First-principles data

1. Ca2C (space group Fm-3m): PET-OMAD-S (machine-learned potential) volume per atom 19.7 Å³ per atom
2. Cs2K3AuO2Te (space group No. 115): hybrid DFT (HSE06) calculated lowest direct bandgap 2.494 eV
3. AuSnAs (space group No. 5): PET-OMat-S (machine-learned potential) arithmetic mean of the Voigt and Reuss shear moduli 17.50 GPa, Young's modulus (Voigt–Reuss–Hill average) 46.72 GPa, Poisson's ratio (Hill) 0.335, longitudinal wave velocity of the polycrystalline aggregate 2.932 km/s, speed of sound (shear waves, polycrystal) 1.460 km/s, Debye temperature Θ_D from the average sound velocity 163.9 K
4. Al2GeS (space group No. 122), at a pressure of 4 GPa: TASK hole conductivity effective mass (directional harmonic mean) 0.551 m_0, median photon energy of the optical transitions 5.314 eV
5. CrIr3 (space group No. 221): WC total magnetic moment per atom 0.30 Bohr magnetons per atom
6. GaAl2P3 (space group No. 9), ε_[100] = +2%, uniaxial: GFN1-xTB (tight binding) volume per atom 22.0 Å³ per atom
7. S (space group No. 154): PET-OMat-S+D3(BJ) (machine-learned potential) (remark: doubtful: it relaxed to a cell whose proportions differ from the given one's by over 8%) volume per atom 23.3 Å³ per atom [observed: S (Fddd): volume 26.15 Å³/atom (293 K, diffraction)]
8. C6H2B2Cl2O4 (space group No. 2), at a pressure of 6 GPa: rVV10 volume per atom 10.3 Å³ per atom [observed: C6H2B2Cl2O4 (P-1) at ambient pressure: volume 13.04 Å³/atom (100 K, diffraction)]